Within r2SCAN+rVV10, Ga3InTeSe3 (Cm, #8) (remark: doubtful: it includes the strain energy of another functional's geometry) is found to have a formation enthalpy of -0.6 eV per atom.

AuVNb2 (P4/mmm, #123) was studied in GGA-PBEsol, where its density of states within about 0.2 eV of the Fermi energy equals 0.893 states/eV per atom, its mean magnitude of the group velocity on the Fermi surface equals 3.837 10⁵ m/s, its polycrystalline shear modulus in the Voigt-Reuss-Hill approximation equals 39.76 GPa, its Young's modulus (Voigt–Reuss–Hill average) equals 111.6 GPa, its elastic modulus C11 equals 264.0 GPa and its elastic modulus C12 equals 150.3 GPa.

Within GGA-PBEsol, MoZrSi2 (P2_1/m, #11) is found to have a bulk elastic modulus of 180 GPa.

silicon diselenide (I-42d, #122) (+3.6% biaxial strain in the (001) plane) was studied in r²SCAN (remark: without LO-TO splitting), where its highest-frequency Γ mode without LO–TO splitting equals 448 cm^-1. Experimentally, unstrained SiSe2 (bulk chain structure of edge-sharing tetrahedra, Ibam) has a highest zone-centre phonon of 515 cm⁻¹ (Raman).

Within PBEsol on HSE06 bands+SOC, Zn2AgBO4 (I-42m, #121) is found to have a direction-averaged μe at 300 K of 158.6 cm2/V·s, an electron mobility (⊥ c, 300 K) of 168.0 cm2/V·s and a c-axis electron mobility μn (300 K) of 139.8 cm2/V·s.

rhodium aluminide (P4mm, #99) was studied in r²SCAN, where its density of states within about 0.2 eV of the Fermi energy equals 0.507 states/eV per atom.

Within HSE, ZnPd2Au (P4/mmm, #123) (remark: doubtful: it relaxed to a cell whose proportions differ from the given one's by over 8%) is found to have a min. optical phonon freq. at Γ (imag. as negative) of 61.04 cm^-1.

Al2Cu2S2TeSe (P1, #1) was studied in r²SCAN, where its static dielectric constant equals 9.